Formula  Space group  System  experimental value  Functional  V/N [Å³ per atom]
antiperovskite Sr3PbO  Pm-3m  -  volume = 27.32 Å³/atom (diffraction)  r²SCAN  28
YbIn₃  #221  -  volume = 24.51 Å³/atom (diffraction)  r²SCAN  24
Cs₃Na₂TaO₅  #2  -  -  r²SCAN  19
CaGeO₃ (calcium metagermanate)  #74  -  CaGeO3 (Pnma): volume = 10.32 Å³/atom (diffraction)  HSE  10
Nb₄WTe₄  #87  -  -  r²SCAN  24
Zr₂SiAs₃  #115  -  -  r2SCAN+rVV10  18
Cs2Cd2W3O12  P3  -  -  r²SCAN  21
Li₂PtSe₃  #12  -  -  r2SCAN+rVV10  19
Y2SiO4Se  Pbcm  -  -  HSE  14
ZrBrCl₄  #5  -  -  optB86b-vdW  32
LaRuP  #109  -  -  r²SCAN  21
MgInCl₃  #221  -  -  r2SCAN+rVV10  24
Cs₃GaWO₆  #3  -  -  r²SCAN  22
Sm₂O₂S (samarium oxysulfide)  #164  -  volume = 17.64 Å³/atom (diffraction)  r²SCAN  18
Y₂SnSi₂  #127  -  -  r²SCAN  22
Sb₂S₃ (antimony sulfide)  #11  -  Sb2S3 (Pnma): volume = 24.16 Å³/atom (diffraction)  r2SCAN+rVV10  25
LaPo (lanthanum polonide)  #225  -  -  r2SCAN+rVV10  36
Li₂PtH₆ (lithium hexahydridoplatinate(IV))  #225  -  -  r2SCANh  8
Y₆B₇F₆  #38  nonmagnetic calculation  -  r2SCAN+rVV10  13
CuFe2InSe4  I-42m  -  -  r²SCAN  23
Rb₂PbF₆ (rubidium hexafluoroplumbate)  #164  -  -  r2SCAN+rVV10  17
CsPCl₆  #148  -  -  r2SCAN+rVV10  26
PbPtF₈  #1  -  -  r²SCAN  13
SrPt₂As₂  #14  -  -  r²SCAN  20